Computed values

Compound, Space group, Case, measured, Functional, Result
BeCd₃Te₄, P-43m, -, -, B3PW91, calculated widest gap near the Fermi level 2.381 eV; calculated gap between filled and empty levels 2.381 eV
alpha-copper(II) orthovanadate, -, "phosphorus-for-vanadium substitution, sublattice concentration 1/4", "undoped Cu3V2O8 (P-1): band gap 2.18 eV (powder, diffuse reflectance)", HISS, calculated widest gap near the Fermi level 3.851 eV; calculated gap between filled and empty levels 3.851 eV; net spin moment of the cell 6 μB; largest spin moment on one atom 0.811 μB